Experimentally, unstrained AgNbO3 (Pbcm) has a volume of 12.15 Å³/atom (292 K, diffraction). We ran MACE-MPA-0 (machine-learned potential) on AgNbO<sub>3</sub> [P4/mbm, No. 127] (-1% biaxial strain in the (001) plane) and found that its volume is 13 Å³/atom.
When rutile MoO<sub>2</sub> (+3.6% uniaxial strain along [001]) is calculated with WC, the largest spin moment on one atom is 1.393 μB.
We ran GGA-PBEsol on LaBiFe<sub>2</sub>O<sub>6</sub> [R32, No. 155] (-1.6% biaxial strain in the (0001) plane) and found that its volume is 11 Å³/atom.
We ran GGA-PBEsol on ordered Sc<sub>0.5</sub>In<sub>0.5</sub>N [R-3m, No. 166] (+3% biaxial strain in the (10-10) plane) and found that its strain normal to the (10-10) plane is -1.701 %.
We ran LAK on Ba2TaSnO6 [P4/mmm] and found that its theoretical band gap is 0.0 eV.
We ran PET-MAD-S 1.6+D3(BJ) (machine-learned potential) on MoWS4 [P-6m2] (+2% biaxial strain in the (0001) plane) and found that its energy relative to the unstrained cell is 13.57 meV/atom and its mean in-plane stress, positive in tension is 5.841 GPa.
When NaGd4MnO8 [Cmmm] is calculated with PBE+U, the volume is 13 Å³/atom.
When ordered HgTe<sub>0.5</sub>S<sub>0.5</sub> [R-3m, No. 166] (on the lattice of Ga2TeS) is calculated with DFT-LDA, the density of states within about 0.2 eV of the Fermi level is 0.485 states/eV per atom and the mean Fermi velocity is 7.271 10⁵ m/s.
We ran GGA-PBEsol on RuNiAl2 [P4/mmm] (-1.6% biaxial strain in the (001) plane) and found that its density of states within about 0.2 eV of the Fermi level is 0.355 states/eV per atom, its mean Fermi velocity is 5.302 10⁵ m/s, its energy relative to the unstrained cell is 6.913 meV/atom and its mean in-plane stress, positive in tension is -5.784 GPa.
We ran GGA-PBEsol on HfNiGe [F-43m, No. 216] (-2% biaxial strain in the (001) plane) and found that its volume is 16 Å³/atom.
When Ba<sub>2</sub>ZrTiO<sub>6</sub> [P4/mmm, No. 123] (-1% biaxial strain in the (100) plane) is calculated with GGA-PBEsol, the volume is 13 Å³/atom.
Experimentally, unstrained MgSiO3 (ilmenite type, R-3) has a = 4.728, c = 13.559 Å. Experimentally, unstrained MgSiO3 (ilmenite, R-3) has a density of 3813 kg/m³. We ran GGA-PBE on akimotoite (MgSiO3) [R-3] (-1% biaxial strain in the (0001) plane) and found that its lattice constant a is 4.748 Å, its lattice constant c is 13.79 Å, its density is 3.714 g/cm³, its mean distance to the nearest neighbour is 1.826 Å, its shortest distance from Si to its first shell of neighbours is 1.782 Å and its longest distance from Si to its first shell of neighbours is 1.843 Å.